We ran PET-OMat-S (machine-learned potential) on ordered AlP₀.₂₅Sb₀.₇₅ (space group Pmm2) (+2% biaxial strain in the (001) plane, other dimensions held) and found that its lowest optical-branch frequency at the BZ center (negative for an imaginary mode) is 62.74 cm-1.
We ran BLYP on RhCuAl₄ (space group I422) (-2% uniaxial strain along [001]) (remark: doubtful: the k-mesh, or the interpolation on it, may be too coarse) and found that its average DOS within approximately ±0.2 eV of the Fermi level is 0.365 states/eV per atom.
When MnFeCoNi9 (space group P4mm) is calculated with GGA-PBE, the magnetic moment per atom is 1.12 μB/atom.
When In3AlN4 (space group R-3m) is calculated with r2SCAN meta-GGA, the ΔHf is -0.19 eV/atom.
When GaPb (space group R-3m) is calculated with GGA-PBE, the V/N is 26.5 Å³ per atom.
We ran MACE-MPA-0 (machine-learned potential) on SrCaRuO₄ (space group I4mm) and found that its V/N is 13.4 Å³ per atom.
We ran GGA-PBE on wurtzite CdTe and found that its lattice parameter a is 4.672 angstrom, its c-axis lattice parameter is 7.662 angstrom, its theoretical density is 5.503 g/cm3, its average nearest-neighbor distance is 2.864 angstrom, its shortest Cd–neighbor distance in the first coordination shell is 2.864 angstrom and its distance from Cd to its farthest first-shell neighbor is 2.869 angstrom. Experimentally, it has a = 4.57, c = 7.47 Å and a density of 5.9 g/cm³ (wurtzite, 300 K).
When Sr2AlNbO6 (space group P4/mmm) is calculated with HSE06@PBE, the calculated band gap Eg is 2.49 eV.
We ran GGA-PBE on Sc2Se3 (space group Pnma) (-1% biaxial strain in the (100) plane) and found that its V/N is 21.1 Å³ per atom.
When Ag2NbOsO6 (space group R-3) is calculated with MACE-MPA-0 (machine-learned potential), the elastic modulus C44 is 62.76 GPa.
We ran GGA-PBE on In3AlP4 (space group Cm) (-0.8% uniaxial strain along [001]) and found that its strain energy Es is 0.530 meV/atom and its uniaxial stress (tension positive) is -0.740 GPa.
When tetragonal FeS is calculated with rVV10, the V/N is 16.4 Å³ per atom. As measured, it has a volume of 16.98 Å³/atom (diffraction).